r2SCAN+SOC run on Pb2Pd (space group #140) finished: formation energy per atom = -0.19 eV atom⁻¹
r2SCAN meta-GGA run on Cl4CsRb2Tl (space group #139) finished: formation energy per atom = -1.96 eV atom⁻¹
PET-OMAD-S (machine-learned potential) run on Ge2Ni2PdV (space group #99), at a pressure of 15 GPa (remark: without LO-TO splitting) finished: highest-frequency Γ mode without LO–TO splitting = 341 cm-1
TASK run on delta-gallia, at a pressure of 6 GPa finished: calculated electronic band gap = 4.60 eV; vs measured: Ga2O3 (C2/m) at ambient pressure: band gap = 4.8 eV (approximate)
DFT (PBEsol) run on GaY5 (space group #123) finished: average DOS within approximately ±0.2 eV of the Fermi level = 1.299 states/eV per atom, G_VRH = 26.81 GPa, isotropic Young's modulus in the Voigt–Reuss–Hill (VRH) scheme = 67.45 GPa, c11 = 81.45 GPa, c12 = 20.60 GPa, c13 = 37.82 GPa
r2SCAN meta-GGA run on AgPtW (space group #129), (001) in-plane biaxial strain of -1.2% finished: lattice parameter a = 2.755 Å, unit-cell parameter c = 12.50 Å, density ρ = 17.04 g/cm^3, nearest-neighbor distance averaged over all atoms = 2.724 Å, minimum first-shell coordination distance d_min of Pt = 2.708 Å, maximum distance from Pt to its first-shell neighbors = 2.932 Å
SOGGA run on MoNbP3V (space group #146), (0001) in-plane biaxial strain of -1.6% finished: average DOS within approximately ±0.2 eV of the Fermi level = 0.477 states/eV per atom, strain energy per atom = 6.789 meV atom⁻¹, average in-plane stress (σxx + σyy)/2 (tensile > 0) = -4.824 GPa
optB86b-vdW run on platinum (Pt) (space group #225), (111) in-plane biaxial strain of +0.75% finished: average DOS within approximately ±0.2 eV of the Fermi level = 1.859 states/eV per atom, ⟨vF⟩ = 4.108 10⁵ m/s, isotropically averaged Drude plasma energy = 8.633 eV, ab-plane unscreened plasma frequency = 8.546 eV, ħω_p,c = 8.806 eV, direction-averaged resistivity scaling figure of merit (ρ0λ) = 3.586 10⁻¹⁶ Ω m²; vs measured: unstrained Pt (Fm-3m): plasma energy = 5.1 eV, plasma energy = 5.15 eV (Drude fit by eye to infrared optical constants)
DFT (PBEsol) run on Cu3FeN6Si6 (space group #162) finished: min. optical phonon freq. at Γ (imag. as negative) = -93.35 cm-1
BEEF-vdW run on Ti2Nb4NiRu5 (space group I4/mmm) finished: formation energy per atom = -0.37 eV atom⁻¹
r2SCAN+SOC run on Al8Ca3Y (space group #156) finished: formation energy per atom = -0.40 eV atom⁻¹
PET-MAD-S 1.6 (machine-learned potential) run on Sr6Ca2N4Se (space group R3m), +0.8% biaxial strain in the (0001) plane finished: volume = 26.8 A^3/atom
HSE06 hybrid DFT run on InRu2Y3 (space group #123) (remark: without LO-TO splitting) finished: highest-frequency Γ mode without LO–TO splitting = 220 cm-1
DFT-LDA run on TiSi (space group P4/mmm) (remark: without LO-TO splitting) finished: highest-frequency Γ mode without LO–TO splitting = 371 cm-1
PET-MAD-S 1.6 (machine-learned potential) run on ordered MgTe0.25S0.75 (space group #215) finished: bulk modulus B = 51 GPa
vdW-DF3-opt1 run on MgCuSe2 (space group Cm) finished: average DOS within approximately ±0.2 eV of the Fermi level = 0.607 states/eV per atom